Computed values

TiTaCu (P4/nmm); HSE06; calculated VBM–CBM gap 0.00 eV
Na2ThAs2 (P-3m1); PBEsol; volume 25.8 Å3/atom
MoRuGe (P-6m2); MACE-MPA-0 (machine-learned potential) (remark: without LO-TO splitting); top zone-centre optical mode 247 1/cm
Mo2S2SeTe, As substituting for S (site 2 of 2) in a sheet, 12.5% As; r2SCAN; net spin magnetization integrated over the cell 1 μB; maximum local spin moment 0.184 μB
ErCo2Si2 (I4/mmm); PBEsol; volume 14.1 Å3/atom [experimental value: volume 14.56 Å³/atom (295 K, diffraction)]
IrNi2Sb6 (P-31m); HISS; density of states N(E) averaged over approximately E_F ± 0.2 eV 0.221 states/eV per atom
Y3Cu4Si2 (C2/m), (001) surface, 23.0 Å film; HISS; calculated VBM–CBM gap 0.00 eV
AgCNS (Pnnm), Se substituting for N, 1 in 8; r2SCAN+D3(BJ) (remark: doubtful: it includes the strain energy of another functional's geometry); energy of substitution 2.00 eV
Y3GaSe2 (Immm); r2SCAN+rVV10 (remark: doubtful: it includes the strain energy of another functional's geometry); enthalpy of formation -1.69 eV/atom
CaMg2Pd9 (P4/mmm); PBEsol+DMFT; highest long-lived on-site d-electron moment in the paramagnetic (PM) phase 0.058 μB; maximum equal-time d-shell moment 0.551 μB
Sc5Ir3 (P6_3/mcm), neutral H interstitial, 32-atom cell; r2SCAN; density of states N(E) averaged over approximately E_F ± 0.4 eV 0.720 states/eV per atom
SrMg2Cu2Sn2 (R-3m); PBEsol; volume 21.9 Å3/atom
Hf2ZnN (R-3m), (11-20) surface, 9.6 Å film; vdW-DF3-opt1; density of states N(E) averaged over approximately E_F ± 0.2 eV 0.522 states/eV per atom
Ni3B2 (C2/m); r2SCAN; calculated VBM–CBM gap 0.00 eV
Y4SiSe3 (I4/mmm), neutral vacancy on the Se sublattice (site 2 of 2), 32-atom cell, from the pure elements; r2SCAN; defect formation enthalpy ΔH_f 4.67 eV
HfTi3C2N2 (R3m), (11-20) facet, 6.1 Å film; HSE12; electron work function 3.25 eV
Hf2Zr2TiSe10 (Cm), 2D sheet, 2 layers; r2SCAN+D3(BJ); ionisation energy 5.79 eV
6H-Ba4Ta2O9 (P6_3/m); SevenNet-l3i5 (machine-learned potential); enthalpy of formation -2.96 eV/atom
La2Cu2O5 (Pbam), Be substituting for Cu, 1 in 8; HSE06 (remark: doubtful: it includes the strain energy of another functional's geometry); energy of substitution -3.70 eV
Hg3ZrSe2Cl6 (P2_1/c), Ga substituting for Hg (site 1 of 2), 16.7% Ga; r2SCAN+D3(BJ); unit cell dimension a 6.513 Å; unit-cell parameter b 7.408 Å; cell length c 13.49 Å; relative change in volume per atom -0.239 %
Ti2Ir3Sn2 (R3m), (11-20) facet, 8.8 Å film; r2SCAN; calculated VBM–CBM gap 0.00 eV
Pt4Pd7Ni (P-3m1), Co substituting for Pd (site 3 of 4), 14.3% Co; PBEsol+DMFT; highest long-lived on-site d-electron moment in the paramagnetic (PM) phase 1.530 μB; maximum equal-time d-shell moment 1.914 μB
BaTeSe2 (C2/c), (001) facet, 3.6 Å film; HSE12; ionisation energy 5.24 eV
Ti2NbC2N (I4mm); PET-OMat-S (machine-learned potential); volume 10.5 Å3/atom
hafnon (HfSiO4), (110) facet, 9.3 Å film; r2SCAN; ionisation energy 8.24 eV
CdO (Pm-3n), (111) surface, 7.2 Å film; HSE06; electron affinity 4.31 eV
SnSi2Ge3 (Pm); r2SCAN; unit cell dimension a 7.028 Å; unit-cell parameter b 4.052 Å; cell length c 9.916 Å; β (conventional cell) 90.01 deg
SrCo3Ge2 (P6/mmm), Al substituting for Ge, 1 in 12; PET-OMat-S (machine-learned potential); energy of substitution 0.27 eV
BaAuAl6 (P4/mmm), neutral Ba on the Al site (5-fold site), 32-atom cell; r2SCAN; average outward relaxation of the first-neighbor shell around the defect 0.713 Å; greatest distance moved by any host atom 0.930 Å
Zr2RuPt3Si4 (P-4m2); HSE06; density of states N(E) averaged over approximately E_F ± 0.4 eV 0.260 states/eV per atom
Hf4CN3 (P-3m1), (10-10) facet, 5.5 Å film; PBEsol; electron work function 3.61 eV
RbNbCl6 (R-3); AM05 (remark: doubtful); electron band mass 1.90 m_0